LDA gives TiAg₂In (#99) a formation energy of -0.1 eV/atom.

PET-OMAD-S (machine-learned potential) predicts that Au₂AgZn (#123) has an elastic constant C44 of 47.87 GPa, a Poisson's ratio (Hill average) of 0.407, a longitudinal speed of sound in a polycrystal of 3.370 km/s, a transverse speed of sound in a polycrystal of 1.332 km/s and an elastic Debye temperature of 178.3 K.

r²SCAN gives Ba₂LaTaO₆ (#148) (uniaxial ε_[1-100] = +2.4%, ε_⊥ = 0) a calculated smallest direct gap of 4.168 eV.

MS2 predicts that VWTaRu (#216) has a density of states within about 0.2 eV of the Fermi level of 0.704 states/eV per atom.

GGA-PBEsol predicts that SnPb₃CGe₃ (#156) has a volume of 27 Å³/atom.

mBEEF gives MgIn2GeN4 (Pm) a hole mass (harmonic mean over directions) of 0.361 m_e.

LDA gives V3C2 (R-3c) a formation energy of -0.6 eV/atom.

HSE gives PbSi₃CGe₃ (#25) (remark: doubtful) a calculated smallest direct gap of 0.622 eV.

r²SCAN gives Au2Ga2SSe3 (C2) a shear modulus (Hill average) of 15.76 GPa, a Young's modulus (Hill average) of 40.62 GPa, a Poisson's ratio (Hill average) of 0.289, a longitudinal speed of sound in a polycrystal of 2.764 km/s, a transverse speed of sound in a polycrystal of 1.506 km/s and an elastic Debye temperature of 173.5 K.

GGA-PBEsol gives MgGeAsP (#24) a volume of 23 Å³/atom.

r²SCAN0 gives BiSbGeO₅ (#8) (+1.6% strain applied along the [001] axis) a calculated smallest direct gap of 4.787 eV, an energy relative to the unstrained cell of 1.409 meV/atom and a uniaxial stress, positive in tension of 1.911 GPa.

PBEsol+D3 predicts that Na₂HgO₂ (#139) (uniaxial ε_[100] = -1.5%, ε_⊥ = 0) has an energy relative to the unstrained cell of 0.850 meV/atom and a uniaxial stress, positive in tension of -1.288 GPa.

LAK gives VMoAs₂ (#164) a formation energy of -0.3 eV/atom.

mTASK predicts that BaLaCl5 (C2/c) has a calculated band gap of 5.6 eV.

GFN1-xTB (tight binding) predicts that ordered In₀.₂Al₀.₈P (#160) ((0001) in-plane biaxial strain of +1%) has an energy relative to the unstrained cell of 1.926 meV/atom and a mean in-plane stress, positive in tension of 1.357 GPa.

LDA gives CsCl-type MgY a volume of 25 Å³/atom. In experiments on it, the volume is 27.65 Å³/atom (diffraction).

r²SCAN predicts that Cr3Si-type V₃Pt ((001) in-plane biaxial strain of +2.4%, no out-of-plane cell relaxation) has a calculated band gap of 0.0 eV. When unstrained V3Pt (Pm-3n) is measured, the band gap is 0 eV (a metal, no gap).

LDA predicts that Rb₄HClBr₂ (#10) (-3% strain applied along the [001] axis) has a volume of 33 Å³/atom.

HSE06+BSE gives Sr₂CuO₂Br (#166) a binding energy of the lowest direct exciton of 1.569 eV, an energy of the lowest bright exciton of 3.034 eV and a refractive index at 589 nm with excitons of 1.990.

r²SCAN gives ordered Mg₀.₂₅Cd₀.₇₅Se (#215) a calculated smallest direct gap of 1.556 eV.

rVV10 predicts that CaMgAsCl (R-3m) (at 3 GPa) (remark: without LO-TO splitting) has a highest zone-center phonon of 295 cm-1.

GGA-PBEsol gives ScAl2N3 (P-6m2) (-0.75% uniaxial strain along [1-100]) a calculated band gap of 2.3 eV.

GGA-PBEsol gives Sc2Ru3Sn (P-3m1) an elastic constant C33 of 300.1 GPa, an elastic constant C44 of 79.81 GPa, a Poisson's ratio (Hill average) of 0.306, a longitudinal speed of sound in a polycrystal of 5.632 km/s, a transverse speed of sound in a polycrystal of 2.977 km/s and an elastic Debye temperature of 394.0 K.

HSE predicts that Hf₃TaCN₃ (#221) has a volume of 11 Å³/atom.